Calculated properties

## GaCu2Sr in R-3m, -1% uniaxial deformation along [0001]
DFT (PBEsol) results
volume: 20.1 Å³/atom
observed: unstrained GaCu2Sr (R-3m): volume = 20.96 Å³/atom (diffraction)

## BiMnS2Cl in C2/m
SevenNet-0 (machine-learned potential) results
bulk modulus: 35 GPa

## AlGaZnO4 in Imma, under biaxial strain of +2.4% in the (001) plane, other dimensions fixed
SevenNet-l3i5 (machine-learned potential) results
energy relative to the unstrained cell: 13.62 meV/atom
mean in-plane stress, positive in tension: 8.398 GPa

## CoIr in R-3m
SCAN results
calculated band gap: 0.00 eV

## Ca3PbF8 in Pm-3m
SevenNet-0 (machine-learned potential) results
bulk modulus: 74 GPa

## α-sodium aluminate, -0.5% uniaxial deformation along [1-100]
revPBE results
calculated smallest direct gap: 4.919 eV

## ordered Ga0.2Al0.8Sb in Cm, biaxial ε_∥ = +1.2%, (100) plane
DFT (PBE) results
mean electron mass: 0.05 m_e

## silicon
GW (G₀W₀@PBE) results
calculated smallest direct gap: 3.186 eV
observed: smallest direct gap = 3.4 eV (300 K)

## MnP-type FeP in Pnma, +1% biaxial strain in the (010) plane
WC results
remark: doubtful
density of states within about 0.2 eV of the Fermi level: 0.225 states/eV per atom

## TaVC2 in R-3m, biaxial ε_∥ = +3%, (10-10) plane
DFT (PBE) results
density of states within about 0.2 eV of the Fermi level: 0.453 states/eV per atom
mean Fermi velocity: 4.442 10⁵ m/s
energy relative to the unstrained cell: 33.46 meV/atom
mean in-plane stress, positive in tension: 17.24 GPa

## Pd2Co5SiGe3 in P-6m2, under 6 GPa
DFT (PBE) results
net moment: 0.26 μB/atom

## Pt2PbO3 in Cmmm
MACE-MPA-0 (machine-learned potential) results
volume: 16.0 Å³/atom

## TiO2 in P42/nmc
GW (G₀W₀@PBE) results
calculated smallest direct gap: 3.887 eV
observed: TiO2 (anatase, I41/amd): smallest direct gap = 3.5 eV

## silver, under 7.5 GPa
revPBE results
volume: 17.0 Å³/atom
observed: Ag (Fm-3m) at ambient pressure: volume = 16.87 Å³/atom (diffraction)

## silica in P6422
PET-OMAD-S (machine-learned potential) results
volume: 13.9 Å³/atom
observed: volume = 13.23 Å³/atom (diffraction)

## Sn5Ge7 in P3
GFN1-xTB (tight binding) results
bulk modulus: 65 GPa

## ZnPb3S2Se2 in Cm
DFT-LDA results
volume: 30.2 Å³/atom

## NdLaH6 in R-3m
DFT-LDA results
largest spin moment on one atom: 3.146 μB

## SnSi4Ge5 in I-4, +1% uniaxial strain along [100]
GLLB-SC results
calculated band gap: 0.88 eV

## cubic spinel cadmium stannate
SevenNet-l3i5 (machine-learned potential) results
volume: 14.5 Å³/atom
observed: Cd2SnO4 (Pbam): volume = 12.51 Å³/atom (diffraction)

## ordered CaZr0.5Ti0.5O3 in P4/mmm, fixed Pb2ZrTiO6 cell
PBE0 results
calculated band gap: 4.64 eV

## CuAu-ordered AlInAs2 in P-4m2
DFT (PBEsol) results
mean electron mass: 0.05 m_e

## monoclinic zirconium dioxide
SevenNet-0+D3(BJ) (machine-learned potential) results
energy of formation: -3.44 eV/atom
observed: formation enthalpy = -261.5 kcal/mol (monoclinic, 298 K)

## 1T-palladium ditelluride
DFT (PBEsol) results
calculated band gap: 0.00 eV
observed: band gap = 0 eV (a metal, no gap)

## body-centered cubic tantalum
DFT (PBE) results
volume: 18.3 Å³/atom
observed: volume = 18.06 Å³/atom (diffraction)

## vanadium ditelluride, 2D slab
PW91 results
remark: doubtful
net moment: 0.29 μB/atom

## ordered WS0.75Se1.25 in Cm, -3% uniaxial deformation along [010]
GFN1-xTB (tight binding) results
volume: 17.7 Å³/atom

## Sn3Mg2S4Se in Imm2
PET-OMat-S (machine-learned potential) results
energy of formation: -0.74 eV/atom

## WCuAl10 in R-3
r2SCAN meta-GGA results
volume: 15.2 Å³/atom

## Pt2NaS3 in R-3m
PET-OMAD-S (machine-learned potential) results
elastic constant C44: 8.83 GPa
Poisson's ratio (Hill average): 0.301
longitudinal speed of sound in a polycrystal: 2.894 km/s
transverse speed of sound in a polycrystal: 1.545 km/s
elastic Debye temperature: 188.7 K

## sodium hexachloroniobate, 2D slab
r2SCAN meta-GGA results
electron affinity: 5.39 eV

## WNbS2Te2 in P3m1
PBE+D3(BJ) results
lattice constant a: 3.386 Å
lattice constant c: 12.87 Å
density: 7.747 g/cm³
mean distance to the nearest neighbour: 2.544 Å
shortest distance from Te to its first shell of neighbours: 2.724 Å
longest distance from Te to its first shell of neighbours: 2.783 Å